α-LiGaO2; MACE-MPA-0 (machine-learned potential); mean atomic volume: 9.1 Å³ per atom; vs experiment: LiGaO2 (Pna21): volume 10.75 Å³/atom (diffraction)
CuBiS3 (C2/m), under an applied pressure of 6 GPa; GGA-PBE (remark: doubtful: it includes the strain energy of another functional's geometry); ΔH relative to R-3c: -184.4 meV atom⁻¹